Calculations on YCa5Te6 [C2/m] with r2SCAN+rVV10 yield a bulk modulus B of 46 GPa.

With DFT-r2SCAN, we obtain for PuScBa2O6 [Fm-3m] a bulk modulus B of 139 GPa.

With r2SCAN+U+rVV10, we obtain for MoI3 [P63/mcm] a bulk modulus B of 13 GPa.

With DFT-r2SCAN, we obtain for ordered Mg0.5Zn1.5IrSi [P3m1] a bulk modulus B of 151 GPa.

Calculations on Au4Ag3Mn [I4/mmm] with DFT-r2SCAN yield a bulk modulus B of 126 GPa.

With DFT-r2SCAN, we obtain for Al4IrFe3 [Pmmm] a bulk modulus B of 136 GPa.

Calculations on FePd3 [Pmmn] with DFT-r2SCAN yield a bulk modulus B of 184 GPa. Measurements on FePd3 (atomically ordered cubic (Cu3Au type), Pm-3m) find a bulk modulus of 183 GPa (high-pressure powder neutron diffraction).

With DFT-r2SCAN, we obtain for SrPdAs2 [Cmcm] a bulk modulus B of 76 GPa.